- ZnSe (zinc monoselenide) (space group R3m, rhombohedral), (112̄0) slab, 8.0 Å thick film: GGA-PBEsol ionization potential (IP) 5.77 eV [measured: ZnSe (F-43m): ionisation energy = 6.82 eV (vacuum-cleaved surface)]
- Li₂TlAsS₄(100) (space group I4̄2m, tetragonal), 16.5 Å thick film: rev-vdW-DF2 ionization potential (IP) 6.00 eV
- In₂AsSb(110) (space group Pmc2₁, orthorhombic), 7.7 Å thick film: r²SCAN ionization potential (IP) 4.96 eV
- RbMgCrBr₆, film, in (112̄0) orientation,, ≈10 Å thick, Br → I substitution at the outermost Br sites: sX-LDA ionization potential (IP) 6.85 eV
- K₄AgCl₅(100) (space group I4, tetragonal), 14.3 Å thick film: r2SCAN+D4 ionization potential (IP) 5.44 eV
- SnCl2 (space group C2/m), sheet, 1 layer: HSE (remark: doubtful: the cells may differ in a second way, such as a distortion that only some of them made, so their differences needn't come from the stated change) ionization potential (IP) 6.90 eV [measured: SnCl2 (Pnma): ionisation energy = 6.6 eV (film, UPS)]
- Cs2Te3 (space group Immm), (100) surface, 8.8 Å film: DFT-LDA ionization potential (IP) 3.53 eV
- Nb₃TeI₇ (space group P3m1, trigonal), atomically thin sheet, 3 ML: HSE06+D3(BJ) (remark: doubtful) ionization potential (IP) 3.94 eV
- Ga₂TeSe (space group P6₃mc, hexagonal), atomically thin sheet, 3 ML: DFT-LDA (remark: doubtful) ionization potential (IP) 5.68 eV
- CsNa₂F₃(010) (space group Immm, orthorhombic), 9.1 Å thick film: r2SCAN+SOC ionization potential (IP) 6.42 eV
- La₂NBi(100) (space group P4/nmm, tetragonal), 4.8 Å thick film: GGA-PBEsol ionization potential (IP) 3.07 eV
- ScSe₂(001) (space group C2/m, monoclinic), 5.2 Å thick film: GGA-PBEsol ionization potential (IP) 5.13 eV
- Ag2GaBS4 (space group I-4), (100) surface, 13.7 Å film: r2SCAN+rVV10 ionization potential (IP) 5.92 eV
- NaTbS₂(112̄0) (space group R3̄m, rhombohedral), 4.0 Å thick film: HISS ionization potential (IP) 6.35 eV
- Rb₂SrSnTe₄(001) (space group I4̄2m, tetragonal), 15.9 Å thick film: HSE ionization potential (IP) 5.68 eV
- Ba₂Bi₂O₂Te₃(010) (space group C2/m, monoclinic), 4.3 Å thick film: optPBE-vdW ionization potential (IP) 4.90 eV